Calculated properties

manganese boride Mn2B in #140 | r²SCAN | lattice constant a: 5.021 Å | lattice constant c: 4.070 Å | density: 7.811 g/cm³ | mean distance to the nearest neighbour: 2.110 Å | mean distance from Mn to its 15 nearest neighbours: 2.446 Å [expt.: a = 5.15, c = 4.21 Å (CuAl2 type (C16)), density 7.2 g/cm³ (CuAl2 type, directly measured, not X-ray, direct density measurement)]
lithium cadmium indium selenide LiCdInSe3 in #8, under biaxial strain of +2.4% in the (001) plane | r²SCAN | lattice constant a: 14.43 Å | lattice constant b: 4.337 Å | lattice constant c: 5.852 Å | density: 4.718 g/cm³ | mean distance to the nearest neighbour: 2.581 Å | shortest distance from Se to its first shell of neighbours: 2.526 Å
Hg2ZnSe3 in P3m1, at 4 GPa | GGA-PBEsol | lattice constant a: 4.110 Å | lattice constant c: 10.23 Å | density: 7.805 g/cm³ | mean distance to the nearest neighbour: 2.491 Å | shortest distance from Hg to its first shell of neighbours: 2.563 Å | longest distance from Hg to its first shell of neighbours: 2.589 Å
calcium vanadium zinc fluoride CaVZnF6 in #149, under biaxial strain of +2.4% in the (0001) plane | HSE06 | lattice constant a: 5.479 Å | lattice constant c: 4.710 Å | density: 3.667 g/cm³ | mean distance to the nearest neighbour: 2.090 Å | shortest distance from Ca to its first shell of neighbours: 2.306 Å | longest distance from Ca to its first shell of neighbours: 2.306 Å
Rh3AsP in #24, under biaxial strain of +0.8% in the (100) plane | r²SCAN | lattice constant a: 4.773 Å | lattice constant b: 4.860 Å | lattice constant c: 12.70 Å | density: 9.346 g/cm³ | mean distance to the nearest neighbour: 2.362 Å | shortest distance from P to its first shell of neighbours: 2.317 Å
TiSnS3Se in #6, at p = 4 GPa | rVV10 | lattice constant a: 5.456 Å | lattice constant b: 3.564 Å | lattice constant c: 6.413 Å | density: 4.551 g/cm³ | mean distance to the nearest neighbour: 2.500 Å | shortest distance from Ti to its first shell of neighbours: 2.449 Å
trigonal BaSi2 | r²SCAN | lattice constant a: 4.054 Å | lattice constant c: 5.378 Å | density: 4.198 g/cm³ | mean distance to the nearest neighbour: 2.731 Å | shortest distance from Ba to its first shell of neighbours: 3.312 Å | longest distance from Ba to its first shell of neighbours: 3.312 Å [expt.: a = 4.047, c = 5.33 Å (experimental value quoted from Evers), density 4.26 g/cm³ (high-pressure form, EuGe2 type)]
cadmium mercury zinc sulfide Cd3Hg2Zn3S8 in #156, under biaxial strain of -1% in the (0001) plane | HSE06 | lattice constant a: 3.996 Å | lattice constant c: 26.83 Å | density: 5.330 g/cm³ | mean distance to the nearest neighbour: 2.439 Å | shortest distance from Cd to its first shell of neighbours: 2.506 Å | longest distance from Cd to its first shell of neighbours: 2.536 Å
intermetallic Ba2Ni2In in #166, at p = 2 GPa | GGA-PBEsol | lattice constant a: 4.356 Å | lattice constant c: 26.64 Å | density: 5.767 g/cm³ | mean distance to the nearest neighbour: 2.687 Å | shortest distance from Ni to its first shell of neighbours: 2.550 Å | longest distance from Ni to its first shell of neighbours: 2.894 Å
In2Ga3P2As3 in #44, under biaxial strain of -1% in the (001) plane | HSE06 | lattice constant a: 4.018 Å | lattice constant b: 4.036 Å | lattice constant c: 29.25 Å | density: 5.079 g/cm³ | mean distance to the nearest neighbour: 2.450 Å | shortest distance from Ga to its first shell of neighbours: 2.400 Å
Zr2Pt2GeSi in #160 | r²SCAN | lattice constant a: 4.340 Å | lattice constant c: 21.27 Å | density: 9.670 g/cm³ | mean distance to the nearest neighbour: 2.638 Å
intermetallic Ba2Sr3Pd in #71, under biaxial strain of -1.6% in the (001) plane | r²SCAN | lattice constant a: 4.430 Å | lattice constant b: 5.950 Å | lattice constant c: 22.77 Å | density: 3.562 g/cm³ | mean distance to the nearest neighbour: 3.471 Å | shortest distance from Ba to its first shell of neighbours: 4.401 Å
wurtzite MgTe, under biaxial strain of +1.5% in the (0001) plane | r²SCAN | lattice constant a: 4.641 Å | lattice constant c: 7.361 Å | density: 3.674 g/cm³ | mean distance to the nearest neighbour: 2.807 Å | shortest distance from Te to its first shell of neighbours: 2.807 Å | longest distance from Te to its first shell of neighbours: 2.818 Å [expt.: unstrained MgTe (P63mc): a = 4.54, c = 7.395 Å; unstrained MgTe (wurtzite, P63mc): density 3.85 g/cm³]
barium indium aluminum telluride BaInAlTe4 in #125 | r²SCAN | lattice constant a: 8.709 Å | lattice constant c: 7.056 Å | density: 4.899 g/cm³ | mean distance to the nearest neighbour: 2.815 Å
Cr2Pt3 in I4/mmm | GGA-PBEsol | lattice constant a: 2.660 Å | lattice constant c: 19.09 Å | density: 16.95 g/cm³ | mean distance to the nearest neighbour: 2.592 Å
YCrF6 in R-3, -1.5% biaxial strain in the (0001) plane | HSE06 | lattice constant a: 5.675 Å | density: 3.204 g/cm³ | mean distance to the nearest neighbour: 1.937 Å | shortest distance from Y to its first shell of neighbours: 2.168 Å | longest distance from Y to its first shell of neighbours: 2.168 Å
intermetallic Mg3Al in #69 | r²SCAN | lattice constant a: 6.182 Å | lattice constant b: 6.220 Å | lattice constant c: 8.610 Å | density: 2.004 g/cm³ | mean distance to the nearest neighbour: 3.072 Å | mean distance from Mg to its 12 nearest neighbours: 3.082 Å
zirconium tungsten silicide ZrWSi in #46 | r²SCAN | lattice constant a: 5.120 Å | lattice constant b: 6.286 Å | lattice constant c: 6.189 Å | density: 10.11 g/cm³ | mean distance to the nearest neighbour: 2.622 Å
monoclinic MgWO4 | GGA-PBEsol | lattice constant a: 4.693 Å | lattice constant b: 5.684 Å | lattice constant c: 4.928 Å | density: 6.876 g/cm³ | mean distance to the nearest neighbour: 1.881 Å | β of the conventional cell: 90.56 ° [expt.: a = 4.689, b = 5.675, c = 4.928 Å (wolframite, powder x-ray diffraction, on the paper's own axes), density 6.89 g/cm³]
intermetallic LiTiPtIn in #216 | r²SCAN | lattice constant a: 6.330 Å | density: 9.553 g/cm³ | mean distance to the nearest neighbour: 2.741 Å
Cd3ZnSe3Te in Cm, +1.5% uniaxial strain along [100] | HSE06 | lattice constant a: 16.31 Å | lattice constant b: 4.313 Å | lattice constant c: 7.533 Å | density: 5.472 g/cm³ | mean distance to the nearest neighbour: 2.602 Å | shortest distance from Te to its first shell of neighbours: 2.649 Å
CuNiGe3O8 in Cm, -0.75% biaxial strain in the (100) plane | HSE06 | lattice constant a: 9.796 Å | lattice constant b: 5.615 Å | lattice constant c: 4.879 Å | density: 5.884 g/cm³ | mean distance to the nearest neighbour: 1.877 Å | shortest distance from O to its first shell of neighbours: 1.815 Å
Ba4BiSbO8 in #65 | r²SCAN | lattice constant a: 6.032 Å | lattice constant b: 13.49 Å | lattice constant c: 6.089 Å | density: 6.756 g/cm³ | mean distance to the nearest neighbour: 2.235 Å
Hf2N2S in #164, [0001] axis strained uniaxially by +2.25% | r²SCAN | lattice constant a: 3.552 Å | lattice constant c: 6.544 Å | density: 9.683 g/cm³ | mean distance to the nearest neighbour: 2.247 Å | shortest distance from S to its first shell of neighbours: 2.828 Å | longest distance from S to its first shell of neighbours: 3.159 Å